Computed values

With r²SCAN, we obtain for SbTaCl8 (P2, no. 3) a calculated E_gap of 2.20 eV.

With DFT-LDA, we obtain for TiNbVN3 (Imm2) (remark: doubtful: it includes the strain energy of another functional's geometry) an E_form of -1.61 eV atom⁻¹.

With rev-vdW-DF2, we obtain for a 2D slab of GeSb2Te4 (remark: doubtful) an electron affinity χ of 4.93 eV.

Calculations on SnGeSi2O8 (P2/m, no. 10) with SevenNet-0 (machine-learned potential) yield a bulk modulus K of 243 GPa.

With mBJ, we obtain for Ti4Pt3NiGe4 (R3m, no. 160) (-1.5% biaxial strain in the (0001) plane) (remark: doubtful) an electron band mass of 2.41 m_e.

With PBE+D3, we obtain for PbAlS2F (P4/mmm) (+2.25% shear strain between [001] and [100]) an E_strain of 1.519 meV/atom and a shearing stress (τ) of 1.217 GPa.

With GGA-PBE, we obtain for PtMn (P4/mmm, no. 123) a cell length a of 2.795 Å, a c of 3.741 Å, a density ρ of 14.20 g cm⁻³, an average nearest-neighbour interatomic distance of 2.721 Å, a minimum first-shell distance around Mn of 2.721 Å and a distance from Mn to its farthest first-shell neighbor of 2.795 Å. Experiment gives it a = 2.726, c = 3.712 Å (diffraction).

With r²SCAN, we obtain for NbP (I41md, no. 109) an atomic volume of 15.9 Å^3/atom.

With PBE+D3(BJ), we obtain for SrAl2Si2 (P-3m1) (-1.5% biaxial strain in the (0001) plane) a density of states within about 0.2 eV of the Fermi energy of 0.102 states/eV per atom.

With DFT-LDA, we obtain for cubic ZnTe (remark: without LO-TO splitting) a top zone-centre optical mode of 191 1/cm. In experiments on it, the highest zone-centre phonon is 177 cm⁻¹ (zinc blende, single crystal, 300 K, off-resonance Raman).

Calculations on NaNbN2 (R-3m, no. 166) with optB88-vdW yield a calculated minimum direct energy gap of 1.204 eV.

With GGA-PBEsol, we obtain for CsKAgInCl6 (P42/mmc, no. 131) a cell length a of 7.341 Å, a c of 10.29 Å, a density ρ of 3.636 g cm⁻³ and an average nearest-neighbour interatomic distance of 2.745 Å.